ordered Sn0.5Si0.5O2 (space group Cmmm), at 6 GPa / rigid-ion Morse (force field) / volume: 9.9 Å³/atom
Hf2CO (space group R-3m) / PBE / formation energy: -1.80 eV/atom
iridium (Ir) / optB88-vdW / bulk modulus: 343 GPa [measured: bulk modulus = 355 GPa (fcc)]
Hf3TiS4Se4 (space group P3m1) / PET-MAD-S 1.6+D3(BJ) (machine-learned potential) / lowest optical phonon at the zone centre (negative if imaginary): 12.91 cm⁻¹
CsCl-type iron rhodium, -4.5% biaxial strain in the (001) plane / PBEsol / volume: 12.9 Å³/atom [measured: unstrained FeRh (Pm-3m): volume = 13.41 Å³/atom (diffraction)]
GaNbC2 (space group P6_3mc) / HSE06 / calculated band gap: 0.72 eV
Hf4TaC5 (space group R-3m), +1% biaxial strain in the (10-10) plane / PET-OMAD-S (machine-learned potential) / energy relative to the unstrained cell: 3.537 meV/atom / mean in-plane stress, positive in tension: 4.747 GPa
sigma-Ni2P2O7 (space group P21/c), +2% biaxial strain in the (001) plane, other dimensions held / HSEsol (remark: not the ground state) / largest spin moment on one atom: 1.765 μB